Calculated properties

r2SCAN+D3(BJ) predicts that C3H5N9 (space group P-1) (+1% (001) biaxial strain) has a mean atomic volume of 9.7 A^3/atom. When unstrained C3H5N9 (P-1) is measured, the volume is 9.92 Å³/atom (150 K, diffraction).